GaNb(001) slab in I41/amd, t_film = 9.8 Å; DFT-HSE06; calculated band gap: 0.00 eV
InScLa2O6(010) slab in P21/c, t_film = 5.7 Å; r2SCAN+D3(BJ)-ATM (remark: doubtful); electron affinity: 1.85 eV
corundum-type Nb2Mg4O9; DFT-r2SCAN; volume: 10.7 Å³ per atom [experiment: volume = 10.79 Å³/atom (diffraction)]
Fe10Si in C2/m, (100) surface, 14.9 Å film; DFT-HSE06; density of states within about 0.2 eV of the Fermi level: 0.333 states/eV per atom; spin polarisation near the Fermi level: -20.97 %; largest spin moment on one atom: 3.279 μB
Zn5S2SeTe2 in Cm; DFT-HSE06; calculated band gap: 1.95 eV
ZnCu14Ge in Amm2, neutral vacant copper site (site 3 of 7), 48 atoms/cell; DFT-HSE06; density of states within about 0.4 eV of the Fermi level: 0.233 states/eV per atom
CaSrBa2S4 in P2/m, chlorine substitutional on sulfur (next to 3 Ba, 1 Ca and 2 Sr), 1 of 16 replaced; DFT-r2SCAN; lattice constant a: 7.513 Å; lattice constant b: 4.327 Å; lattice constant c: 7.559 Å; mean distance from the doped site to its 6 nearest neighbours: 3.172 Å; change in volume per atom: -0.430 %
GeBi2Te4 in R-3m, Ca substituting for Bi, 1 in 8; optB88-vdW (remark: doubtful: it includes the strain energy of another functional's geometry); substitution energy: -2.30 eV